Simulation summary

trigonal BGaNP (P3m1) by DFT (PBEsol) => lowest zone-center optical phonon frequency (negative if imaginary) 156.1 cm-1
ordered PtS0.5Te0.5, 2D form by DFT (PBE) (remark: doubtful) => workfunction 4.49 eV
TiNbCo4 (R-3m) by DFT (PBEsol) => V/N 11.9 Å³/atom
cubic HfPtSi (F-43m) by PET-OMat-S (machine-learned potential) => incompressibility 178 GPa
tetragonal HfO3Pb (P4mm) by r2SCAN meta-GGA (remark: doubtful: it includes the strain energy of another functional's geometry) => E_form -2.74 eV/atom
La5ScO9 (R3) by DFT (PBEsol) (remark: doubtful: it includes the strain energy of another functional's geometry) => E_form -3.46 eV/atom
Cu2MnBr6, sheet, +3% biaxial strain in its plane by DFT-LDA => ionization potential (IP) 6.06 eV
orthorhombic O6Si2Zr (C222), cell parameters taken from GeSi2O6 by DFT (PBE) => ⟨dNN⟩ 1.634 Å, average nearest-neighbor distance at the 4-coordinate Zr site 1.938 Å
La2FeCoO6 (C2/c) by PET-OMat-S (machine-learned potential) => polycrystalline transverse sound velocity 3.050 km s⁻¹, Debye temperature ΘD from the average sound velocity 445.0 K
tetragonal AsGa3Sb2 (I-4m2) by r2SCAN meta-GGA (remark: without LO-TO splitting) => highest phonon wavenumber at q = 0 (without LO–TO splitting) 244 cm-1
monoclinic N4PSc4Ti (Cm), -4.5% biaxial strain in (100), no Poisson relaxation by MACE-MPA-0 (machine-learned potential) => strain energy Es 67.64 meV per atom, average in-plane normal stress (+ tensile, − compressive) -22.56 GPa
cubic BiO3Sc (Pm-3m), external pressure of 5 GPa by HSEsol => calculated band gap Eg 1.84 eV
trigonal Ge11Sn (P3m1) by r2SCAN meta-GGA => Hill-averaged shear modulus GH 48.14 GPa, VRH-averaged elastic modulus E 116.3 GPa, elastic stiffness constant C11 135.1 GPa, elastic stiffness constant C12 37.12 GPa, elastic stiffness constant C13 22.86 GPa, elastic stiffness constant C33 160.6 GPa
rhombohedral AlInS3 (R-3) by WC => hole effective mass (harmonic mean over directions) 0.705 m₀
InAlB2N4 (R3m) by PET-MAD-S 1.6 (machine-learned potential) => E_form -0.51 eV/atom
NbSe2F (Amm2), at 8 GPa by DFT (PBEsol) => V/N 23.2 Å³/atom
tetragonal O2PbZn (P4mm), cell parameters taken from ZnSnO2 by AM05 => calculated lowest direct bandgap 2.009 eV
hexagonal FRb (P63/mmc) by DFT-LDA (remark: without LO-TO splitting) => highest phonon wavenumber at q = 0 (without LO–TO splitting) 220 cm-1 [observed: FRb (Fm-3m): highest zone-centre phonon = 156 cm⁻¹ (far-infrared reflection)]
tetragonal perovskite O3PbTi by DFT-LDA => calculated band gap Eg 1.86 eV
trigonal ordered Hg0.5Zn0.5S (P3m1) by DFT-LDA => V/N 21.7 Å³/atom
Sc3In2N5 (I4/mmm) by DFT (PBE) (remark: doubtful: it includes the strain energy of another functional's geometry) => E_form -0.98 eV/atom
tetragonal Al2Mo (P4/mmm) by DFT (PBEsol) => lowest zone-center optical phonon frequency (negative if imaginary) 156.5 cm-1
LiAu2 (P-3m1), +1.2% biaxial strain in the (0001) plane by DFT (PBE) => calculated band gap Eg 0.00 eV
orthorhombic Ir2O8RuW (Pmmm), (001) biaxial strain, ε = -1.5% by SevenNet-l3i5 (machine-learned potential) => strain energy Es 8.654 meV per atom, average in-plane normal stress (+ tensile, − compressive) -8.147 GPa
orthorhombic NbO5Ta (Cmcm) by DFT (PBEsol) => E_form -2.66 eV/atom
cubic GeTe (F-43m) by LAK => V/N 39.6 Å³/atom [observed: GeTe (Fm-3m): volume = 26.81 Å³/atom (diffraction)]
ZrTiS4 (P-3m1) by DFT-LDA => V/N 19.2 Å³/atom
Ba3Al2Sn2 (Immm) by vdW-DF-C09 => V/N 34.6 Å³/atom [observed: volume = 35.41 Å³/atom (diffraction)]
PbSrTi2O6 (Amm2) by DFT (PBEsol) => E_form -2.82 eV/atom
orthorhombic As2Co (Pnnm) by DFT (PBE) => V/N 15.7 Å³/atom [observed: As2Co (P21/c): volume = 15.42 Å³/atom (diffraction)]
monoclinic S2Zr (P21/c) by HSE06@PBE => calculated lowest direct bandgap 1.921 eV
Mo3SeTe7W, 2D form, +1.5% in-plane biaxial strain by DFT (PBE) (remark: doubtful) => workfunction 3.79 eV